First-principles data

Calculations on Rb2Na2Ag2SbP (Pm) with DFT-PBEsol yield a D_calc of 4.280 g/cm3, an average nearest-neighbour interatomic distance of 2.857 Å, a lattice parameter along the a axis of 5.919 Å, a b-axis length of 5.743 Å, a unit-cell parameter c of 6.918 Å and an angle between the a and c axes of the conventional cell of 105.0 deg. With PET-MAD-S 1.6 (machine-learned potential), we obtain for BaAg2SiO3Se (Cmm2) (+2% biaxial strain in the (100) plane) a strain-induced change in total energy of 3.871 meV/atom and a mean biaxial stress (tension positive) of 1.689 GPa. Calculations on WHfTe4 (Cm, no. 8) (cell parameters taken from WVTe4) with HSE03 yield a near-Fermi-level density of states (DOS, window half-width ≈ 0.2 eV) of 0.489 states/eV per atom. Calculations on Nb8AlCo3Mo4 (Pm-3m, no. 221) with MACE-MPA-0 (machine-learned potential) yield an aggregate compressional wave velocity V_P of 5.791 km s⁻¹, a polycrystalline transverse sound velocity of 2.728 km s⁻¹ and a θ_D from the mean sound velocity of 363.7 K. With sX-LDA, we obtain for SbInF6 (R-3, no. 148) a calculated band gap of 4.30 eV. With DFT-HSE06, we obtain for Ga2Al3P5 (Cm, no. 8) (+1.5% [100] uniaxial strain, lateral dimensions fixed) a calculated E_g^dir of 2.744 eV and a median photon energy hν for optical transitions of 5.489 eV. Calculations on B7N3P3As (Imm2, no. 44) with M06 yield a calculated band gap of 2.24 eV. Calculations on UFe4Si4 (I4/m, no. 87) ((001) plane strained biaxially by +2.4%) with HISS (remark: not the ground state) yield a calculated band gap of 0.00 eV. With DFT (LDA), we obtain for IrMn (P4/mmm, no. 123) a calculated band gap of 0.00 eV. Calculations on CsRbAgSb (P2_1/m, no. 11) with MACE-MPA-0 (machine-learned potential) yield a lowest ω_opt(Γ) (< 0 if imaginary) of 41.09 cm-1. Calculations on SrMnBi2 (I-4m2, no. 119) (3 GPa) with DFT-PBEsol yield a maximum local spin moment of 3.634 Bohr magnetons. In experiments on SrMnBi2 (I4/mmm) at ambient pressure, the ordered moment is 3.75 μB (single crystal, for Mn, 10 K, single-crystal neutron diffraction). Calculations on GeH4 (I-43m) (at 1 GPa) with optB88-vdW yield a calculated band gap of 6.12 eV. Calculations on Nb2SSeTe2 (P3m1, no. 156) (P3m1 atomic arrangement with 8% mixed pairs) with DFT (LDA) yield a calculated band gap of 0.00 eV. Calculations on Co2NiIrAl4 (Pmm2, no. 25) with PBEsol+SOC yield a magnetic moment of 0.08 μB per atom. Calculations on CaScZn2Ge2 (P-3m1, no. 164) (cell parameters taken from CaScCu2Ge2) with DFT-r2SCAN yield a near-Fermi-level density of states (DOS, window half-width ≈ 0.2 eV) of 0.339 states/eV per atom. Calculations on Mo5CuAl4 (P4/mmm) with BEEF-vdW yield a near-Fermi-level density of states (DOS, window half-width ≈ 0.2 eV) of 0.714 states/eV per atom. Calculations on Cs3Ag3As2 (R-3m, no. 166) with MACE-MPA-0 (machine-learned potential) yield a bulk modulus K of 20 GPa. With DFT (LDA), we obtain for TiMo2Se6 (P3m1, no. 156) (+3.6% [1-100]/[11-20] shear strain) (remark: doubtful: the average over energy may be far from the value at the Fermi level itself, and can even change the other way) a near-Fermi-level density of states (DOS, window half-width ≈ 0.2 eV) of 0.201 states/eV per atom. With PET-OMAD-S+D3(BJ) (machine-learned potential), we obtain for C4H6Cl10Si4 (P-1) (at 4 GPa) (remark: without LO-TO splitting) a maximum zone-center phonon frequency (no LO-TO splitting) of 3020 cm-1. Calculations on cubic Na3SbSe4 (4.5 GPa) with TASK yield a calculated band gap of 1.43 eV. With DFT-HSE06, we obtain for Sr2GaSe4 (P21/c) a calculated E_g^dir of 1.711 eV. Calculations on CaNi2As2 (P4/nmm, no. 129) ((001) plane strained biaxially by -4.5%) with DFT-r2SCAN yield a strain perpendicular to the (001) plane of 4.832 %. Calculations on Ti3Pd5 (P4/mmm) (at 10 GPa) with HSE12s+SOC yield a near-Fermi-level density of states (DOS, window half-width ≈ 0.2 eV) of 0.476 states/eV per atom. Calculations on TiWCo9Cu (R3m, no. 160) (+1.5% [1-100] uniaxial strain) with PET-OMat-S (machine-learned potential) yield a strain-induced change in total energy of 1.883 meV/atom and a σ_uniaxial (tensile > 0) of 3.454 GPa. With DFT-r2SCAN, we obtain for Hf3SiC (Cmcm, no. 63) ((001) plane strained biaxially by -1.6%) a d_max from Hf to its first coordination shell of 2.266 Å and a strain perpendicular to the (001) plane of 1.043 %. With PBEsol+DMFT, we obtain for Ti (R-3m, no. 166) a largest long-lived d-shell local moment in the paramagnetic state of 0.183 Bohr magnetons, a largest equal-time local magnetic moment of any d shell of 1.684 Bohr magnetons and a QP mass enhancement of 1.230. With PET-OMat-S (machine-learned potential), we obtain for In4PAsSb2 (Pmm2, no. 25) a mean atomic volume of 32.1 Å³/atom. With DFT-HSE06, we obtain for GeBi2Te4 (R3m, no. 160) (R3m atomic arrangement with 30% mixed pairs) (remark: doubtful: it includes the strain energy of another functional's geometry) a configurational energy relative to the ordered R-3m structure containing 40% unlike pairs of 8.707 meV/atom. With DFT-HSE06, we obtain for Zn4S3Te (R3m, no. 160) a calculated band gap of 1.16 eV. Calculations on Bi2InS4I (C2/m, no. 12) ((001) plane strained biaxially by -1.5%) with DFT-r2SCAN yield a calculated band gap of 1.66 eV. Calculations on In3BiTe2 (I4/mmm, no. 139) with MACE-MPA-0 (machine-learned potential) yield a formation energy of -0.21 eV atom⁻¹. Calculations on Mn3Fe2IrSi6 (C2/m) with r²SCAN-L yield a mean atomic volume of 11.0 Å³/atom.